DFT results

| Compound | Space group | Case | expt. | Functional | Remark | Result |
|---|---|---|---|---|---|---|
| HgCdSb2 | P212121 | - | - | r2SCAN+rVV10 | - | volume 29.0 Å³/atom |
| Be10O7N2 | R3m | - | - | DD-RSH-CAM | - | calculated excess of the least direct gap over the band gap by DD-RSH-CAM 0.98 eV |
| MgCoO2 | P3m1 | - | - | HSE06 | - | calculated band gap 3.21 eV |
| Sc15Os5C19 | Cm | wavelength: 633, thickness: 10 | - | r2SCAN+rVV10 | - | least plasma energy over polarisations 0.99 eV; ratio of the second-greatest to the greatest of the three principal plasma energies 0.32; reflectance at 633 nm 47 %; plasmonic quality −ε1/ε2 at 633 nm 0.00; lightness L* 73; redness a* 2 |
| Zr9S2 | P21/c | (001) surface | - | r2SCAN | perhaps lowered by a distortion | surface energy 1.48 J/m2 |
| MgZrRhTl | F-43m | - | - | r2SCAN | - | net magnetic moment 0.00 μB/atom |
| SrGd2O4 | Pnma | - | - | harmonic phonons in HSE06 (as a correction to r2SCAN's, with PBEsol's Born charges) | - | mean phonon frequency by HSE06 261 cm⁻¹; zero-point energy by HSE06 48.6 meV per atom; lowest phonon among the waves that double the cell (negative if imaginary) by HSE06 36 cm⁻¹; top of the phonon spectrum by HSE06 611 cm⁻¹; root-mean-square displacement of Sr along one axis at 0 K by HSE06 0.0415 Å; mean force constant of Sr by HSE06 103 N/m |
| NiHfO3 | R3c | - | - | r2SCAN+U | - | density 8.43 g/cm³; energy above competing phases 60 meV/atom |
| GeSiO4 | Cmmm | temperature: 300, grain: 20 | - | Boltzmann equation in r2SCAN | - | mean lattice thermal conductivity at 300 K by the Boltzmann equation in r2SCAN 52.34 W/(m K); lattice thermal conductivity in its worst direction at 300 K by the Boltzmann equation in r2SCAN 40.62 W/(m K); ratio of the best direction's lattice thermal conductivity to the worst's at 300 K by the Boltzmann equation in r2SCAN 1.67; mean width of the phonons, as a share of their frequency, at 300 K by the Boltzmann equation in r2SCAN 0.69 %; share of the lattice thermal conductivity that is tunnelling between modes at 300 K by the Boltzmann equation in r2SCAN 0.69 %; mean lattice thermal conductivity in r2SCAN at 300 K in grains of 20 nm 15.0 W/(m K) |
| TaCo4Ga3 | I4/mmm | - | - | r2SCAN | - | shear modulus 98 GPa; Young's modulus 252 GPa |
| MgTcRuB2 | Pmc21 | - | - | PBEsol | - | net magnetic moment 0.00 μB/atom |
| Li6Y2Mg11 | R-3m | - | - | r2SCAN | - | formation energy 0.00 eV/atom |
| L12 ScIn3 | - | - | - | r2SCAN | - | bulk modulus 65 GPa |
| Zr3C2Cl2 | P3m1 | - | - | r2SCAN | - | width of the hyperbolic range of photon energy 0.00 eV; chroma C* 7; lightness L* 58; redness a* 7; yellowness b* -3; least plasma energy over polarisations 0.45 eV |
| LiGa2AlAs2Te2 | Pmc21 | - | - | r2SCAN+rVV10 | - | calculated least direct gap 1.10 eV |
| Sr4Ti3Nb2O15 | R-3m | (01-12) surface | - | r2SCAN | may be polar | surface energy 1.56 J/m2 |
| Hf2Co2SnSb | I-42d | - | - | r2SCAN | the magnetic order is undecided | largest atomic moment 0.49 μB; magnetisation 0.00 T; size of the spin polarisation at Fermi level 0.00 %; lead of parallel spins over the best other order -4 meV per magnetic atom |
| DyMg3 | Fm-3m | - | volume 23.99 Å³/atom (diffraction) | r2SCAN, at 300 K with vibrations | - | volume at 300 K with vibrations by r2SCAN 24.63 Å³ per atom |
| Sb3AsS6 | Pmc21 | - | - | HSE06 | - | calculated least direct gap 1.47 eV |
| SrAuIn6 | P4/mmm | - | - | r2SCAN | - | volume 26.9 Å³/atom |
| Cs2HgZn2SiTe6 | C2/c | - | - | r2SCAN+rVV10 | - | volume 36.2 Å³/atom |
| Fe4W2O9 | Cc | - | - | r2SCAN+U | - | density 7.21 g/cm³; energy above competing phases 78 meV/atom |
| Bi4Rh4O13 | F-43m | - | - | r2SCAN | - | formation energy -1.10 eV/atom |
| CuAuSiTe3 | P21 | - | - | r2SCAN | - | net magnetic moment 0.00 μB/atom |
| Ω-U2Mo | - | - | - | r2SCAN | - | phonon-limited resistivity at 300 K along the best direction in r2SCAN 43.81 μΩ cm; ratio of the highest to the lowest resistivity by direction in r2SCAN 1.36; phonon-limited resistivity at 77 K by Ziman's formula in r2SCAN 10.58 μΩ cm; rise of the phonon-limited resistivity with temperature at 300 K in r2SCAN 0.347 % per K; Drude lifetime of the electrons at 300 K in r2SCAN 6.8 fs; plasma energy in r2SCAN 3.67 eV |
| Na3Mo4O12 | Im-3 | - | - | r2SCAN | - | least plasma energy over polarisations 4.84 eV; ratio of the second-greatest to the greatest of the three principal plasma energies 1; share of sunlight that a flat surface absorbs 41 %; transmittance of daylight through a film 10 nm thick 97 %; plasmonic quality −ε1/ε2 at 633 nm 1.20; reflectance at 633 nm 51 % |
| InAl4P5 | I-4 | (312) surface | - | r2SCAN | - | surface energy 0.98 J/m2 |
| SrHfSnS4 | Pnma | - | - | r2SCAN+rVV10 | - | net magnetic moment 0.00 μB/atom |
| Hg3FeO6 | P-1 | - | - | r2SCAN | - | bulk modulus 58 GPa |
| cubic Laves phase UMn2 | - | - | - | r2SCAN | - | net magnetic moment 0.97 μB/atom |
| ZnHf2S4 | P-3m1 | - | - | r2SCAN | - | mean ε2 of the transitions between bands from 800 to 2500 nm 8.1; mean absorption of a small sphere in water from 700 to 1350 nm 21.0 μm² per μm³; mean absorption of a small sphere in water from 400 to 700 nm 9.7 μm² per μm³ |
| CaRh3CuZn | P-6m2 | - | - | r2SCAN | - | formation energy -0.25 eV/atom |